First-principles data

Within DFT-PBE, a nanosheet of BiSbSeTe2 (biaxially strained in plane by +1%) is found to have a lowest zone-centre optic mode frequency (negative when imaginary) of 37.64 cm-1.

Rb2PdAgF6 in I4/mmm (-3% uniaxial strain along [001]) was studied in PET-MAD-S 1.6 (machine-learned potential), where its volume per atom equals 16.0 Å³ per atom.

Within DFT-PBE, W3Mo2 in C2/m (-2% biaxial strain in the (010) plane) is found to have a longest Mo–X distance (X = first-shell neighbor) of 2.764 Å and an out-of-plane strain ε_⊥ for the (010) orientation of 1.767 %.

lithium hydroxide in P4/nmm, tetragonal was studied in GW (G0W0@PBE), where its calculated band gap equals 7.48 eV.

Within DFT-PBE, Na2PtO2 in Immm, orthorhombic (under biaxial strain of +1.2% in the (001) plane) is found to have a volume per atom of 14.3 Å³ per atom. When unstrained Na2PtO2 (Immm) is measured, the volume is 13.71 Å³/atom (diffraction).

Sc2InN3 in C2/m, monoclinic (ordering with C2/m symmetry, 44% of pairs unlike) was studied in DFT-PBE, where its volume per atom equals 12.0 Å³ per atom.

sodium ferrate in Cmcm, orthorhombic (under biaxial strain of -0.8% in the (001) plane) was studied in DFT-PBE, where its largest local magnetic moment (spin contribution) equals 1.179 μ_B, its E_strain equals 0.316 meV atom⁻¹ and its average in-plane normal stress (+ tensile, − compressive) equals -0.483 GPa.

Within DFT (LDA), Ga5BAsSb5 in Pmm2, orthorhombic is found to have a ΔH_f of 0.01 eV per atom.

Within SCAN, zinc-blende gallium antimonide (at p = 2 GPa) is found to have a calculated E_g (direct) of 0.225 eV. When GaSb (sphalerite, F-43m) at ambient pressure is measured, the band gap is 0.72 eV.

Within DFT-PBEsol, hexagonal lanthanum oxide in P-3m1, trigonal (uniaxial [1-100] strain of +1.5%, laterally clamped) is found to have a lowest zone-centre optic mode frequency (negative when imaginary) of 101.7 cm-1.

perovskite potassium nickel trifluoride was studied in PBE+U, where its volume per atom equals 13.3 Å³ per atom.

In2AlAs2Sb in Imm2, orthorhombic (under biaxial strain of -1.2% in the (010) plane) was studied in DFT-PBE, where its volume per atom equals 29.4 Å³ per atom.